Task: estimate the rev-vdW-DF2 result for GaBAsP (R3m, No. 160) (+0.75% uniaxial strain parallel to [1-100]) (remark: without LO-TO splitting).
Answer: highest-frequency Γ mode without LO–TO splitting 698 cm-1

Q: What does PET-OMat-S (machine-learned potential) give for NbWSi4 (C2/m) (remark: without LO-TO splitting)?
A: The highest-frequency Γ mode without LO–TO splitting is 393 cm-1.

Q: What does GGA-PBE give for Na2Ge2Se5 (Cmcm, No. 63)?
A: The computed minimum vertical band gap is 1.670 eV.

Q: What does GGA-PBE give for Fe4CoB2As (I4/mcm)?
A: The a-axis lattice constant is 5.454 Å and the c-axis length is 10.75 Å.

Q: What does AM05 give for HfSi5N8 (Pm, No. 6) (lattice fixed to that of GeSi5N8) (remark: doubtful)?
A: The CBM effective mass is 0.90 m₀.

Q: What does RPBE give for Sn2GeSi (P3m1, No. 156)?
A: The atomic volume is 29.8 Å³/atom.

Q: What does GGA-PBE give for a sheet of HfO2?
A: The directional harmonic mean hole mass ⟨1/m_h*⟩⁻¹ is 2.365 m₀.

Q: What does GFN1-xTB (tight binding) give for In6GaAlN8 (Pm) (remark: without LO-TO splitting)?
A: The highest-frequency Γ mode without LO–TO splitting is 493 cm-1.

Task: estimate the GGA-PBEsol result for LiYAuP2 (Pmmm).
Answer: atomic volume 16.7 Å³/atom

Measurements on SiO2 (P3221) find a = 4.913 Å (low quartz (α-quartz)) and a density of 2.65 g/cm³ (β-quartz (low-temperature, trigonal), 298 K).
Q: What does DFT-LDA give for quartz (silica) (P3221, No. 154)?
A: The a-axis lattice constant is 4.852 Å, the c-axis length is 5.350 Å, the theoretical density is 2.744 g cm⁻³, the average distance from each atom to its closest neighbor is 1.603 Å, the smallest first-neighbour distance of oxygen is 1.603 Å and the largest O–ligand distance in the first coordination shell is 1.608 Å.

Q: What does PET-OMAD-S (machine-learned potential) give for HfTiSi2O8 (Immm)?
A: The lowest optical phonon frequency at Γ (imaginary shown as negative) is 73.71 cm-1.

Task: estimate the GGA-PBE result for an ultrathin sheet of MnBi2S2Te2.
Answer: a-axis lattice constant 4.139 Å, average distance from each atom to its closest neighbor 2.831 Å and distance between the outermost atomic planes 10.24 Å

Task: estimate the GGA-PBEsol result for LaBiFe2O6 (R32, No. 155) (magnetic ordering: ferromagnetic).
Answer: N(E) within ~0.2 eV of E_F 0.582 states/eV per atom, spin polarisation near the Fermi level -62.25 % and highest spin magnetic moment among all atomic sites 2.571 μ_B

Q: What does MACE-MPA-0 (machine-learned potential) give for Y2TaNbO8 (C2)?
A: The atomic volume is 12.8 Å³/atom.

Q: What does PET-OMat-S (machine-learned potential) give for Au4GaSn (R3, No. 146)?
A: The ΔH_f is -0.07 eV per atom.

Task: estimate the GGA-PBEsol result for ZnSO4 (zinc sulfate) (I-4, No. 82) (remark: doubtful).
Answer: directional harmonic mean hole mass ⟨1/m_h*⟩⁻¹ 3.453 m₀

Measurements on ScAl3 (Pm-3m) find a = 4.103 Å (L12 ordered cubic, 300 K) and a density of 3.032 g/cm³ (X-ray density).
Task: estimate the GGA-PBE result for L12 scandium trialuminide.
Answer: a-axis lattice constant 4.106 Å, theoretical density 3.020 g cm⁻³, average distance from each atom to its closest neighbor 2.903 Å, smallest first-neighbour distance of scandium 2.903 Å and largest Sc–ligand distance in the first coordination shell 2.903 Å

Task: estimate the PW91 result for a sheet of SnS2.
Answer: lowest optical phonon frequency at Γ (imaginary shown as negative) 189.8 cm-1

Task: estimate the MACE-MPA-0 (machine-learned potential) result for MgZnAl4O8 (F-43m, No. 216) (-1% uniaxial strain parallel to [001]).
Answer: E(ε) − E(0) 0.518 meV/atom and applied uniaxial stress (σ > 0 for tension) -1.686 GPa

Q: What does GGA-PBE give for EuIn2Si2 (P4mm, No. 99) (lattice fixed to that of CaIn2Si2) (remark: doubtful)?
A: The N(E) within ~0.2 eV of E_F is 0.356 states/eV per atom and the spin polarisation near the Fermi level is 44.27 %.

Q: What does PBEsol+U give for ZrTiS4 (P-3m1, No. 164) (sheared by +3.6% between the [0001] and [1-100] axes) (remark: doubtful: the gap is so narrow that the bands may be crossed or inverted)?
A: The computed E_g is 0.11 eV.

Q: What does PET-OMat-S (machine-learned potential) give for wurtzite gallium nitride (+0.5% uniaxial strain parallel to [11-20])?
A: The E(ε) − E(0) is 0.306 meV/atom and the applied uniaxial stress (σ > 0 for tension) is 1.582 GPa.

Q: What does GGA-PBE give for Ag3Pd3Sn2 (Pmm2, No. 25)?
A: The N(E) within ~0.2 eV of E_F is 0.412 states/eV per atom.

Task: estimate the r2SCAN meta-GGA result for Ga2Al2SiO8 (C2/m, No. 12).
Answer: atomic volume 10.1 Å³/atom

Task: estimate the r2SCAN+D3(BJ) result for In3PAs2 (Imm2, No. 44).
Answer: atomic volume 27.0 Å³/atom

Q: What does GGA-PBEsol give for B2 cobalt aluminide (Pm-3m, No. 221)?
A: The atomic volume is 11.3 Å³/atom.

When ZnTe (P63mc) is measured, the volume is 27.59 Å³/atom (diffraction).
Q: What does GGA-PBE give for wurtzite ZnTe (P63mc)?
A: The atomic volume is 29.5 Å³/atom.

Task: estimate the GGA-PBEsol result for CdSiCTe (P3m1, No. 156).
Answer: atomic volume 21.8 Å³/atom

Q: What does GGA-PBEsol give for Zr2PbO3 (P-6m2)?
A: The N(E) within ~0.2 eV of E_F is 0.550 states/eV per atom.

Task: estimate the GGA-PBEsol result for Pb2ZrTiO6 (PZT 50/50) (P4mm, No. 99) ((100) biaxial strain, ε = -3.6%).
Answer: computed E_g 1.70 eV

Q: What does DFT-LDA give for SeMoO6 (P4/mmm)?
A: The lowest optical phonon frequency at Γ (imaginary shown as negative) is -237.8 cm-1.

Q: What does PBE+U give for GdNiP (P63/mmc, No. 194)?
A: The atomic volume is 17.4 Å³/atom.